Simulation summary

crystal & space group & system & lab value & method & result \\
\hline
InGa2NPAs & P1 & - & - & DFT-PBEsol & heat of formation -0.17 eV/atom \\
MgZnO2 & P4/nmm & at 1.5 GPa & MgZnO2 (alloy, P63mc): band gap 4.5 eV (film) & revPBE0 & calculated lowest direct band-gap energy E$_{dir}$ 5.586 eV \\